{"compound": "Hf2NbSi2(210) surface", "space_group": "P4/mbm, No. 127", "method": "r²SCAN", "surface energy σ [J m⁻²]": 2.6}
{"compound": "HgSc2Hf2N3(10-10) surface", "space_group": "P63/mmc, No. 194", "method": "DFT-LDA", "surface energy σ [J m⁻²]": 1.8}
{"compound": "Be2SiS2Br4", "space_group": "Ibam, No. 72", "method": "r²SCAN", "formation enthalpy [eV/atom]": -1.0}
{"compound": "Ca15PoS14", "space_group": "P63/mmc, No. 194", "method": "r²SCAN", "volume [Å³ per atom]": 24}
{"compound": "Be2OS", "space_group": "I-42d, No. 122", "method": "r²SCAN", "magnetization M [μB per atom]": 0.0}
{"compound": "NiPt(0001) surface", "space_group": "R-3m, No. 166", "method": "r²SCAN", "remark": "on the Ni side of (0001), with the saddle 0.20 eV below the gas", "dissociative adsorption barrier of gas-phase H2O (r2SCAN) [eV]": 0.00}
{"compound": "Ba24AgN8F23", "space_group": "Cm, No. 8", "method": "r2SCANh", "calculated SOC-corrected band gap [eV]": 1.87, "crystallographic density Dx [g/cm^3]": 5.10, "ΔE vs. competing phases [meV atom⁻¹]": 58}
{"compound": "LaBi2Cu3O3S3", "space_group": "Pmmn, No. 59", "method": "r²SCAN", "bulk modulus B [GPa]": 91}
{"compound": "LiCu5Pt6O12", "space_group": "P2/m, No. 10", "method": "r²SCAN", "shear modulus [GPa]": 46, "Young's modulus [GPa]": 126}
{"compound": "kirchhoffite (CsSi2BO6)", "method": "r²SCAN", "volume [Å³ per atom]": 14, "experiment": "volume = 13.66 Å³/atom (diffraction)"}
{"compound": "Ta2ReCo(111) surface", "space_group": "Fm-3m, No. 225", "method": "r²SCAN", "surface energy σ [J m⁻²]": 3.1}
{"compound": "TlGa2(BO3)3", "space_group": "P-3c1, No. 165", "method": "r2SCAN+rVV10", "volume [Å³ per atom]": 9}